Relaxed structures from a DFT study of cubic BN (F-43m) with Ge on 3.12% of the B sites (2.7×10²¹ cm⁻³); periodic array of neutral dopants, at the undoped r2SCAN lattice

They can include metastable forms, forms that only their symmetry keeps from distorting, and reference structures, such as a clean host or a free molecule. Many lattices were held, and may come from another functional.

A doped cell (31 B, 1 Ge and 32 N atoms), relaxed in r2SCAN on the undoped crystal's lattice:
64
Lattice="7.2194 0 0 0 7.2194 0 0 0 7.2194" pbc="T T T"
B 1.846 1.849 0.004
B 5.369 5.373 0.004
N 4.507 0.904 0.901
N 2.723 2.726 0.903
N 6.315 2.711 0.901
N 0.9 4.511 0.901
N 4.492 4.496 0.903
N 2.708 6.318 0.901
N 1.013 1.016 1.013
N 6.202 6.206 1.013
B 1.846 0.007 1.846
B 0.004 1.849 1.846
B 3.612 1.812 1.809
B 1.809 3.615 1.809
B 5.407 3.606 1.809
B 3.603 5.41 1.809
B 7.211 5.372 1.846
B 5.369 7.215 1.846
N 2.723 0.906 2.723
N 6.315 0.904 2.708
N 0.903 2.726 2.723
N 4.51 2.709 2.706
N 2.705 4.513 2.706
N 6.312 4.495 2.723
N 0.9 6.318 2.708
N 4.492 6.316 2.723
B 3.608 0.001 3.608
B 7.217 0.001 3.608
B 1.808 1.812 3.612
B 5.407 1.812 3.603
B 3.608 3.611 3.608
B 7.217 3.611 3.608
B 1.809 5.41 3.603
B 5.407 5.41 3.612
N 0.9 0.904 4.508
N 4.492 0.906 4.493
N 2.705 2.709 4.51
N 6.313 2.726 4.492
N 0.903 4.496 4.492
N 4.51 4.513 4.51
N 2.723 6.316 4.492
N 6.315 6.318 4.508
B 5.369 0.007 5.37
B 3.603 1.812 5.407
B 7.211 1.849 5.37
B 1.808 3.606 5.407
B 5.407 3.616 5.407
B 0.004 5.373 5.369
B 3.612 5.41 5.407
B 1.846 7.215 5.369
N 6.202 1.016 6.203
N 1.013 6.206 6.202
N 2.707 0.904 6.315
N 0.9 2.711 6.315
N 4.492 2.726 6.313
N 2.723 4.496 6.313
N 6.315 4.511 6.315
N 4.507 6.318 6.315
B 3.607 0.001 7.217
Ge 7.218 0.001 7.218
B 5.369 1.849 7.212
B 3.608 3.611 7.217
B 7.217 3.611 7.217
B 1.846 5.372 7.211
